crystal	space group	system	method	result	measured
hexagonal RbBrF2	P63/mmc, hexagonal	ε_biax = +2% in the (0001) plane	DFT (r2SCAN)	volume per atom 27.4 Å3/atom	-
cubic Mg6GeO8	Fm-3m, cubic	-	DFT (PBEsol)	total (electronic + ionic) dielectric constant 9.0	-
chalcopyrite zinc silicon nitride	-	ε_biax = +1.2% in the (001) plane	hybrid DFT (HSE06)	computed energy band gap 4.52 eV	-
monoclinic Ga3AlBi3As	Pm, monoclinic	-	DFT (PBEsol)	density of states N(E) averaged over approximately EF ± 0.2 eV 0.089 states/eV per atom	-
tetragonal GaBAs2	P-4m2, tetragonal	under an applied pressure of 3 GPa	DFT (PBEsol)	volume per atom 17.3 Å3/atom	-
Fe2Pd4CuPt	Cmmm	at 16 GPa	PBEsol+SOC	magnetization M 0.93 μB per atom	-
Y3Au2In	P4/mmm	+1% biaxial strain in the (100) plane	MS-B86bl	volume per atom 24.6 Å3/atom	-
rhombohedral double perovskite Ba2BiSbO6	-	-	DFT (r2SCAN)	volume per atom 15.7 Å3/atom	volume 15.66 Å³/atom (diffraction)